{"formula": "SrFeO2", "sg": "P4/mmm", "case": "on the lattice of CaFeO2", "xc": "GGA-PBE", "DOS near EF (about ±0.2 eV) [states/eV per atom]": 0.473, "average vF [10⁵ m/s]": 3.485, "spin polarization near the Fermi level [%]": -62.31, "max. atomic spin moment ms [μ_B]": 2.787, "observed": "unstrained SrFeO2 (P4/mmm): ordered moment 3.6 μB (for Fe, 10 K, neutron powder diffraction)"}